r2SCANh predicts that a neutral vacant Ir site (Va_Ir) in Rb4IrO4 [C2/m] (36-atom cell) (remark: doubtful: the moment doesn't fit the electron count, so bands are partly filled on this k-mesh) has a theoretical maximum bandgap in the neighbourhood of the Fermi energy of 0.563 eV, a theoretical electronic gap between occupied and empty levels of 0.000 eV, a cell spin magnetic moment of 12.75 Bohr magnetons and a largest local magnetic moment (spin contribution) of 1.391 Bohr magnetons.

HISS gives Fe at the Co position (Fe_Co) (8-fold site) in Co5Si3 [P6_3/mcm] (1 in 20) (remark: doubtful: the cell isn't fully relaxed) a mean density of states in a window of roughly ±0.4 eV centred on E_F of 0.106 states/eV per atom, a DOS spin polarization near E_F of 85.20 %, a cell spin magnetic moment of 23 Bohr magnetons and a largest local magnetic moment (spin contribution) of 1.650 Bohr magnetons.

MACE-MPA-0 (machine-learned potential) gives Pt2Co3Cu3 [C222] a polycrystalline shear modulus in the Voigt-Reuss-Hill approximation of 72.32 GPa, a Hill Young's modulus E_H of 190.5 GPa, a maximum zone-centre phonon frequency ω_max of the modelled cell of 233.6 1/cm, a ν (Hill average) of 0.317, a longitudinal acoustic velocity (polycrystalline average) of 4.647 km/s and a shear sound speed (polycrystalline) of 2.405 km/s.

MS-B86bl gives T′-La2CuO4 [I4/mmm] a theoretical energy band gap of 0.00 eV.

r2SCAN meta-GGA gives a (110) film of WIr3Co2 (about 8 Å thick (on the ordered crystal's own axes), with Cu for the outermost Co) a mean density of states in a window of roughly ±0.2 eV centred on E_F of 0.942 states/eV per atom, a DOS spin polarization near E_F of -21.40 % and a largest local magnetic moment (spin contribution) of 1.768 Bohr magnetons.

HSE06 hybrid DFT gives Cd6S5Se [Cm] a theoretical energy band gap of 1.74 eV.

DFT-LDA gives NaSe [P6_3/mmc] (remark: doubtful: it includes the strain energy of another functional's geometry) a ΔE_f of -0.79 eV per atom. Experimentally, NaSe (P63/mmc) has a formation enthalpy of -193.9 kJ/mol (reaction calorimetry in liquid ammonia).

DFT-LDA gives a 2D form of Ge2Bi2S5 [P-3m1] (1 layer) a theoretical direct band gap of 0.793 eV.

DFT-LDA gives a Sc4CSn2(001) slab [I4/mmm] (22.2 Å film) an E_vac − E_F of 3.88 eV.

r2SCAN meta-GGA predicts that a Ta2WTiC4(100) slab [I-4m2] (8.8 Å film) (remark: doubtful) has a mean density of states in a window of roughly ±0.2 eV centred on E_F of 0.381 states/eV per atom.

r2SCAN meta-GGA predicts that Zn substituting for Ga (site 1 of 2) in HgGa2Po4 [I-4] (1 in 10) has a unit-cell parameter a of 6.349 angstrom, a unit-cell parameter c of 12.28 angstrom, a ⟨d⟩ from the doped site to its 4 NNs of 2.731 angstrom and a relative change in volume per atom of -0.590 %.

r2SCAN+D3(BJ)-ATM predicts that a neutral vacant Ge site (Va_Ge) (next to 2 Ge and 7 Sc) in Sc3Ge4 [Cmcm] (42-atom cell) has a mean density of states in a window of roughly ±0.4 eV centred on E_F of 0.392 states/eV per atom.

DFT-LDA gives Rh at the Pt position (Rh_Pt) in A15 Nb3Pt [Pm-3n] (1 in 8) (remark: doubtful: it includes the strain energy of another functional's geometry) a ΔE_sub of 0.57 eV.

r2SCAN meta-GGA predicts that MgScPt [P31m] has a mean density of states in a window of roughly ±0.4 eV centred on E_F of 0.705 states/eV per atom.

GW (G0W0@r2SCAN) predicts that MgZnO2 [P-4m2] has a theoretical maximum bandgap in the neighbourhood of the Fermi energy of 3.807 eV and a theoretical electronic gap between occupied and empty levels of 3.807 eV. In the lab, Mg0.5Zn0.5O (alloy) shows a band gap of 4.5 eV (film, metastable solid solution).

MACE-MPA-0 (machine-learned potential) predicts that Co substituting for Ir (site 2 of 3) in La4Ir3Ga [Pmm2] (1 in 12) has a ΔE_sub of 1.35 eV.

r2SCAN meta-GGA gives an Au2Sn3(0001) slab [P6_3/mmc] (19.7 Å film) a specific surface energy of 0.51 J/m².

PBEsol+DMFT predicts that Pt3Ir2Co [Cmmm] has a theoretical energy band gap of 0.00 eV.

GGA-PBEsol predicts that the (010) surface of C54 TiGe2 [Fddd] (10.7 Å film) has a mean density of states in a window of roughly ±0.2 eV centred on E_F of 0.533 states/eV per atom.

GGA-PBEsol predicts that a Cs2GeSeTe(010) slab [P2_1/m] (6.6 Å film) has an ionisation energy of 3.57 eV.

GGA-PBEsol predicts that La2ZnAg7 [Amm2] has a mean atomic volume of 21.5 Å³/atom.

GGA-PBEsol gives Cd at the Ca position (Cd_Ca) in Ca2MnPd3As4 [P-4m2] (1 in 8) a mean density of states in a window of roughly ±0.4 eV centred on E_F of 0.447 states/eV per atom, a DOS spin polarization near E_F of 8.07 % and a largest local magnetic moment (spin contribution) of 3.478 Bohr magnetons.

HSEsol gives a GaAlNAs(110) slab [P222_1] (7.1 Å film) (remark: doubtful: this k-mesh is coarse for a metal) a conduction band minimum below the vacuum level of 3.99 eV.

r2SCAN meta-GGA gives Ge substituting for P (next to 1 B) in GaBPSb [Cm] (1 in 6) a ΔE_sub of 1.17 eV.